Calculated properties

InGa2PSb2 (Imm2), ε_[100] = +2.4%, uniaxial
functional: SevenNet-0 (machine-learned potential)
volume: 28.9 Å3/atom

Ga2AlP3 (P3m1), ε_[0001] = +2%, uniaxial
functional: DFT (PBEsol)
volume: 20.5 Å3/atom

trigonal Te (P3121), -4.5% uniaxial strain along [1-100]
functional: PBEsol+D4
volume: 30.3 Å3/atom
observed: unstrained Te (P3121): volume = 33.99 Å³/atom (diffraction)

In2GaAl3N6 (Cm), ε_[010] = +1.6%, uniaxial
functional: MACE-MPA-0 (machine-learned potential)
volume: 12.5 Å3/atom

CuGaS2 (R-3m), (0001) plane strained biaxially by -1.5%
functional: DFT-LDA
volume: 14.8 Å3/atom
observed: unstrained CuGaS2 (I-42d): volume = 18.72 Å³/atom (diffraction)

Mg3MnO4 (Pm-3m)
functional: MACE-MPA-0 (machine-learned potential)
volume: 10.3 Å3/atom

LiNbO2 (P63/mmc)
functional: MACE-MPA-0 (machine-learned potential)
volume: 10.2 Å3/atom
observed: volume = 9.66 Å³/atom (diffraction)

Ga3P2Sb (I-4m2)
functional: RPBE
volume: 24.6 Å3/atom

ordered Si2.5Ge0.5C2 (P3m1), under 12 GPa pressure
functional: r2SCAN meta-GGA
volume: 11.1 Å3/atom

AuCu6 (R-3m)
functional: PET-OMat-S (machine-learned potential)
volume: 13.0 Å3/atom

Ta2Nb2C3Si (R3m)
functional: PET-OMAD-S (machine-learned potential)
volume: 12.4 Å3/atom

bcc W
functional: r2SCAN meta-GGA
volume: 15.9 Å3/atom
observed: volume = 15.85 Å³/atom (298 K, diffraction)

In2GaP3 (P3m1), (0001) plane strained biaxially by +0.5%
functional: PET-OMat-S (machine-learned potential)
volume: 24.8 Å3/atom

ordered Cd0.5Zn0.5Se0.5Te0.5 (Pmm2), (100) plane strained biaxially by -2.4%
functional: BLYP+D3
volume: 28.4 Å3/atom

HfSSe (P3m1), P3m1-type order, 50% pairs of dissimilar atoms
functional: PBE+D3(BJ)
volume: 22.9 Å3/atom

Zn3CdS3Se (Amm2)
functional: DFT (PBE)
volume: 22.4 Å3/atom